Simulation summary

[DFT-PBEsol] Hf2ZrVN4 (Pmm2), on the lattice of Hf2ZrTaN4: bulk resistivity at room temperature = 56.5 micro-ohm cm
[DFT-PBEsol] IrB (Cmcm), on the lattice of NiB: bulk resistivity at room temperature = 23.6 micro-ohm cm
[DFT-PBEsol] CuZnCaGe2 (I-4m2): bulk resistivity at room temperature = 12.0 micro-ohm cm
[DFT (r2SCAN)] alpha-Hf, +0.5% biaxial strain in the (10-10) plane: bulk resistivity at room temperature = 28.1 micro-ohm cm; vs lab value: unstrained Hf (hcp, P63/mmc): resistivity 35.5 μΩ cm
[DFT-PBEsol] RhAg2Ru3Mo2 (Amm2): bulk resistivity at room temperature = 25.4 micro-ohm cm
[DFT (r2SCAN)] NbWSi (Pmmn): bulk resistivity at room temperature = 33.5 micro-ohm cm
[DFT-PBEsol] MoV3Si2Ge2 (Pmm2): bulk resistivity at room temperature = 24.3 micro-ohm cm
[DFT-PBEsol] In (I4/mmm), +3% biaxial strain in the (100) plane: bulk resistivity at room temperature = 10.6 micro-ohm cm; vs lab value: unstrained In (I4/mmm): resistivity 8.37 μΩ cm (293 K, handbook value)
[DFT (r2SCAN)] Al2Ir (Fm-3m): bulk resistivity at room temperature = 9.1 micro-ohm cm
[DFT-PBEsol] Sn2Ag3Au3 (P-6m2): bulk resistivity at room temperature = 16.9 micro-ohm cm
[DFT (r2SCAN)] ordered YIn1.5Al1.5 (Pmmm): bulk resistivity at room temperature = 12.8 micro-ohm cm
[DFT (r2SCAN)] VMoN2 (P-3m1): bulk resistivity at room temperature = 25.6 micro-ohm cm
[DFT-PBEsol] NbTaCN (P-6m2): bulk resistivity at room temperature = 25.9 micro-ohm cm
[DFT-PBEsol] GaZn2Hf3 (P4/mmm): bulk resistivity at room temperature = 32.2 micro-ohm cm
[DFT-PBEsol] MgCuPdAu (Pmmm): bulk resistivity at room temperature = 4.2 micro-ohm cm
[DFT (r2SCAN)] Lu2LaNO2 (P-3m1): bulk resistivity at room temperature = 16.7 micro-ohm cm
[DFT-PBEsol] ordered Hf0.5ZrTi0.5N (Pm): bulk resistivity at room temperature = 27.9 micro-ohm cm
[DFT (r2SCAN)] ZrGe (Cmcm): bulk resistivity at room temperature = 26.6 micro-ohm cm; vs lab value: ZrGe (Pnma): resistivity 61.8 μΩ cm (298 K)
[DFT (r2SCAN)] La2GaNiB2N2 (P-4m2): bulk resistivity at room temperature = 27.1 micro-ohm cm
[DFT (r2SCAN)] BaZn4GeSi2 (P4/mmm): bulk resistivity at room temperature = 37.8 micro-ohm cm
[DFT (r2SCAN)] Al3Cu2AgZr2Sc (Amm2): bulk resistivity at room temperature = 62.0 micro-ohm cm
[DFT-PBEsol] Nb6MoPt (Pm-3): bulk resistivity at room temperature = 56.3 micro-ohm cm
[DFT-PBEsol] D1a Ni4Mo: bulk resistivity at room temperature = 31.9 micro-ohm cm; vs lab value: resistivity 48 μΩ cm (298 K)
[DFT-PBEsol] ordered Sn0.5Ge0.5 (F-43m), +4.5% biaxial strain in the (001) plane, other dimensions held (remark: doubtful): bulk resistivity at room temperature = 21.0 micro-ohm cm